DFT results

| Formula | Symmetry | System | experiment | Functional | Remark | Result |
|---|---|---|---|---|---|---|
| LaY4Cd5 | P4/mmm | - | - | r²SCAN | - | density 6.528 g/cm³; avg. NN distance r_NN 3.243 Å; cell length a 3.758 Å; c lattice constant 19.03 Å; average distance from the Cd site to its first coordination shell 3.363 Å |
| Co3GaAl2In | C2/m | -4.5% biaxial strain in the (001) plane | - | r²SCAN | - | electronic density of states near the Fermi level (within about 0.2 eV) 0.371 states/eV per atom; DOS spin polarization near E_F 23.08 %; maximum local spin moment 0.582 Bohr magnetons |
| MoWB | P4/mbm | - | - | PBEsol+SOC | - | electronic density of states near the Fermi level (within about 0.4 eV) 0.579 states/eV per atom |
| Y2Ag5Si2 | P4/mmm | - | - | r²SCAN | - | cell volume per atom 19 Å³ per atom |
| CsRbPdSe2 | C2/m | C2/m order with 36% unlike pairs | - | r2SCANh | - | calculated band gap E_g 1.8 eV |
| Cu2Co2Al7 | C2/m | - | - | EAM (force field) | doubtful: it relaxed to a cell whose proportions differ from the given one's by over 8% | bulk modulus B_0 81 GPa |
| C10H15N3O8 | P1 | at 4 GPa | - | r2SCAN+D3(BJ) | - | calculated band gap E_g 4.5 eV |
| Na3PuO4 | Fmmm | +2.4% biaxial strain in the (001) plane | Na3PuO4 (Fmmm): a = 6.651 Å (295 K, powder XRD, on the paper's own axes) | PBEsol | - | cell length a 6.756 Å; lattice parameter b 9.830 Å; c lattice constant 13.00 Å; density 5.802 g/cm³; avg. NN distance r_NN 2.205 Å; shortest bond length from Na to its first coordination sphere 2.370 Å |
| FeSn2 | I4/mcm | -2.4% biaxial strain in the (001) plane | - | PBEsol | - | strain energy E_s 15.81 meV per atom; mean in-plane stress σ_∥ (positive = tensile) -5.986 GPa |
| Ba4MnCuSi6 | Fmm2 | - | - | SevenNet-0 (machine-learned potential) | not the ground state | bulk modulus B_0 45 GPa |
| rock-salt tantalum(IV) carbide | Fm-3m | +1.6% uniaxial strain along [110], other dimensions held | - | BLYP | - | electronic density of states near the Fermi level (within about 0.2 eV) 0.341 states/eV per atom; average band velocity magnitude at E_F 8.916 10⁵ m/s; strain energy E_s 4.972 meV per atom; uniaxial stress (tension positive) 8.579 GPa |
| ScCoF6 | R-3 | - | - | PBEsol+SOC | - | maximum local spin moment 3.110 Bohr magnetons; largest orbital moment magnitude on any atom 0.258 Bohr magnetons |